Calculated properties

| Formula | Symmetry | Case | Functional | Remark | Result | measured |
|---|---|---|---|---|---|---|
| PdSc2Si2 | C2/m, No. 12 | - | optB86b-vdW | - | computed band gap E_g 0.00 eV | - |
| Ge2LaNi2Ti | P-3m1, No. 164 | +1% biaxial strain in the (0001) plane | PET-OMat-S (machine-learned potential) | - | volume 17.8 Å3/atom | - |
| O9ScTa3 | Pnma, No. 62 | - | GGA-PBEsol | - | hole effective mass m_h* harmonically averaged over directions 1.646 m_0; Voigt–Reuss–Hill shear modulus 86.02 GPa; Hill Young's modulus E_H 215.9 GPa; Poisson's ratio from the Hill-averaged bulk and shear moduli 0.255; polycrystalline P-wave velocity 5.559 km s⁻¹ | - |
| corundum-type Mg4O9Ta2 | P-3c1, No. 165 | - | GGA-PBEsol | - | CBM effective mass 1.11 m_0 | - |
| Cd3OSi | Imma, No. 74 | on the lattice of Ca3SiO | r²SCAN | - | near-Fermi-level density of states (DOS, window half-width ≈ 0.2 eV) 0.168 states/eV per atom | - |
| Ca3Ta2O3Se4 | P63 | - | SevenNet-l3i5 (machine-learned potential) | - | elastic stiffness c44 18.75 GPa; Poisson's ratio from the Hill-averaged bulk and shear moduli 0.343; polycrystalline P-wave velocity 3.581 km s⁻¹; transverse wave speed c_T in a polycrystalline solid 1.751 km s⁻¹; elastic Debye temperature θ_D 213.1 K | - |
| BaIn2O4 | P21/m | +0.8% biaxial strain in the (100) plane | HSE06 | - | computed direct band gap 3.716 eV | unstrained BaIn2O4 (monoclinic, P21/c): band gap = 2.8 eV (powder, diffuse reflectance) |
| β-Si2U | - | +3% biaxial strain in the (10-10) plane | LDA | - | magnetic moment 0.43 μ_B/atom | - |
| Bi5PSc6 | C2/m, No. 12 | - | vdW-DF-C09 | - | near-Fermi-level density of states (DOS, window half-width ≈ 0.4 eV) 0.275 states/eV per atom | - |
| Sc4Sb2AsP | P-3m1 | - | LDA | doubtful: it includes the strain energy of another functional's geometry | heat of formation -1.23 eV atom⁻¹ | - |
| Mo2SSe3 | P3m1, No. 156 | +3% biaxial strain in the (0001) plane | r²SCAN+D3(BJ) | - | length of lattice vector a 3.366 Å; cell parameter along the c axis 12.67 Å; ρ_calc 6.156 g/cm3; average nearest-neighbor distance 2.509 Å; minimum first-shell coordination distance d_min of Mo 2.443 Å; maximum distance from Mo to its first-shell neighbors 2.549 Å | - |
| C8H5ClN4 | P-1 | +0.5% biaxial strain in the (001) plane | DD-r²SCANH | - | computed band gap E_g 5.32 eV | - |
| AlInS8W2 | C2/m, No. 12 | C2/m order with 0% unlike pairs | HSE06 | - | computed band gap E_g 0.67 eV | - |
| CsO2Yb | R-3m, No. 166 | - | GGA-PBEsol | - | CBM effective mass 0.43 m_0 | - |
| CaGa4O7 | C2/c, No. 15 | +2.4% uniaxial strain along [100] | r²SCAN | - | volume 13.8 Å3/atom | unstrained CaGa4O7 (C2/c): volume = 13.36 Å³/atom (diffraction) |
| Nb10PdPt | C2/m, No. 12 | - | GGA-PBEsol | - | elastic Debye temperature θ_D 345.8 K | - |
| PbZnTe2 | R3m | +2% biaxial strain in the (0001) plane, other dimensions held | SG4 | - | CBM effective mass 0.18 m_0 | - |
| O6Sb2Zn | C2/m, No. 12 | at 5 GPa | r²SCAN | - | hole effective mass m_h* harmonically averaged over directions 1.338 m_0 | - |
| C2Ta3Zr | C2/m, No. 12 | on the lattice of TiTa3C2 | GGA-PBEsol | - | computed band gap E_g 0.00 eV | - |
| Co2NiAl2 | R3m | - | GGA-PBEsol | - | near-Fermi-level density of states (DOS, window half-width ≈ 0.2 eV) 0.928 states/eV per atom; spin polarisation near the Fermi level -54.07 %; Voigt–Reuss–Hill shear modulus 78.53 GPa; Hill Young's modulus E_H 206.1 GPa; elastic stiffness c11 338.8 GPa; elastic stiffness c12 128.2 GPa | - |
| IrBiS | P213 | -3.6% uniaxial strain along [001] | TASK | - | CBM effective mass 0.41 m_0 | - |
| Ge3Pd4Si | Pmm2, No. 25 | - | SevenNet-l3i5 (machine-learned potential) | - | frequency of the lowest Γ-point optical mode (negative values denote imaginary frequencies) -57.09 cm^-1 | - |
| Ag6AsPS8 | Pm, No. 6 | - | r²SCAN | - | hole effective mass m_h* harmonically averaged over directions 0.932 m_0 | - |
| C14H16Cl2N2O6 | P-1, No. 2 | -1.2% biaxial strain in the (100) plane | HSE06+D3(BJ) | doubtful | hole effective mass m_h* harmonically averaged over directions 4.584 m_0 | - |
| MgZrRhIn | F-43m | - | GGA-PBEsol | without LO-TO splitting | top zone-centre optical mode 297 cm^-1 | - |
| F6Re | P-31m, No. 162 | - | B1WC | - | magnetic moment 0.14 μ_B/atom | - |
| MgVF6 | Fm-3m | - | r²SCAN | doubtful: the run may have ended in a false, metastable or unconverged electronic or spin state | near-Fermi-level density of states (DOS, window half-width ≈ 0.2 eV) 0.900 states/eV per atom; spin polarisation near the Fermi level 100 % | - |
| Ge4HfMo2Ti3 | Amm2, No. 38 | on the lattice of HfZr3Mo2Ge4 | r²SCAN | - | average nearest-neighbor distance 2.628 Å; mean distance d_avg of the 6 nearest atoms from the Ti site 2.767 Å | - |
| CoIrMgSn | F-43m, No. 216 | +3% biaxial strain in the (110) plane | HLE17 | - | computed band gap E_g 0.00 eV | - |
| TaNb2 | Fd-3m | - | PET-OMat-S (machine-learned potential) | without LO-TO splitting | top zone-centre optical mode 357 cm^-1 | - |
| Cl6IrKLi | P312, No. 149 | - | GGA-PBEsol | - | volume 26.0 Å3/atom | - |
| CdMg2S4Sn | C2/m, No. 12 | - | HLE17 | - | computed direct band gap 2.558 eV | - |